Crystal	Space group	Theory	Calculated E_gap [eV]	measured
galena (PbS)	Fm-3m	GW (G0W0@PBE)	0.60	band gap = 0.41 eV (powder, diffuse reflectance)
La3InSi	Pm-3m	WC	0.00	-